Simulation summary

intermetallic RhCu₂Sn (space group C2/m) by HISS -> theoretical E_g 0.0 eV
Li₄AgBr₅ (lithium silver bromide) (space group R3m) by PBE0-1/3 -> theoretical E_g 5.2 eV
HfNb₂C₂ (hafnium niobium carbide) (space group R-3m) by optB88-vdW -> theoretical E_g 0.0 eV
Mg2LaAs2 (space group P-3m1) by PBEsol+SOC -> theoretical E_g 0.0 eV
Nb6PdPt (space group Pm-3) by WC -> theoretical E_g 0.0 eV
TaRu₅Si₄ (tantalum ruthenium silicide) (space group P4/mmm) by HSE06 hybrid DFT -> theoretical E_g 0.0 eV
La2TeS (space group R-3m) by HSE06 hybrid DFT -> theoretical E_g 0.0 eV
KNa₂OPS₃ (space group Cm) by DD-PBE0 -> theoretical E_g 5.4 eV
ZnTe (zinc telluride) (space group F-43m), external pressure of 6 GPa by DFT (PBEsol) -> theoretical E_g 1.7 eV [lab value: ZnTe (cubic, F-43m) at ambient pressure: band gap = 2.25 eV (300 K)]
rock-salt CaO by DD-r²SCANH -> theoretical E_g 6.7 eV [lab value: band gap = 6.9 eV (direct, optical)]
GeO₉Sr₃Ti₂ (space group P-3m1) by HSE06 hybrid DFT -> theoretical E_g 3.9 eV
In₂GaAl₃P₆ (indium gallium aluminum phosphide) (space group P-4m2) by M06-2X -> theoretical E_g 4.3 eV
intermetallic NiCu₂ (space group I4/mmm) by DFT (PBEsol) -> theoretical E_g 0.0 eV
CuAu-ordered AlCuS₂ by HSE06 hybrid DFT -> theoretical E_g 2.8 eV [lab value: AlCuS2 (chalcopyrite, I-42d): band gap = 3.49 eV (direct)]
BrClF₂KTi (space group I4/mmm) by r²SCAN+SOC -> theoretical E_g 0.0 eV
AlB2-type ZrB2 (space group P6/mmm), +1% biaxial strain in the (10-10) plane, other dimensions held by SCAN -> theoretical E_g 0.0 eV
intermetallic MgScTa (space group I4mm) by LDA+SOC -> theoretical E_g 0.0 eV
NiO₃Si (space group R-3), under uniaxial strain of -2.25% in the [0001] direction, other dimensions fixed by DD-RSH-CAM -> theoretical E_g 8.0 eV
ordered SrSb₀.₅As₂.₅ (space group Cm) by vdW-DF2 -> theoretical E_g 0.2 eV
AlB₃N₄ (space group P-4m2), [110] axis strained uniaxially by +3% by r2SCAN meta-GGA -> theoretical E_g 3.8 eV
AlAsBN (space group Pmm2) by HISS+SOC -> theoretical E_g 0.0 eV
BaLaCu₂Ge₂ (barium lanthanum copper germanide) (space group P4mm) by HSE12s -> theoretical E_g 0.0 eV
ordered Mg₀.₇₅Zn₀.₂₅O (space group Cmmm), biaxially strained by +2.4% in the (001) plane by SCAN0 -> theoretical E_g 6.1 eV
Cu₃Si (copper silicide) (space group P4/mmm) by LDA (VWN) -> theoretical E_g 0.0 eV
AsLuO₆Sr₂ (space group Fm-3m) by HSE06 hybrid DFT -> theoretical E_g 5.5 eV
delafossite AgAlO2 (space group R-3m) by r²SCAN+D3(BJ) -> theoretical E_g 1.9 eV [lab value: band gap = 3.2 eV (3-layer polytype, powder, diffuse reflectance)]
AlAsO₄ (space group Cmcm) by HSE06 hybrid DFT -> theoretical E_g 5.1 eV
scheelite-type GeO₄Zr by HSE06@PBE -> theoretical E_g 6.0 eV
Mn₂O₆SbSc (space group R3) by PBEsol+DMFT (remark: not the ground state) -> theoretical E_g 3.7 eV
intermetallic HfZrMoRh (space group F-43m) by HSE06 hybrid DFT -> theoretical E_g 0.0 eV
Ru6ZnSi (space group P4/mmm) by HISS -> theoretical E_g 0.0 eV
Ba2InTaO6 (space group Fm-3m) by HSE06 hybrid DFT -> theoretical E_g 5.9 eV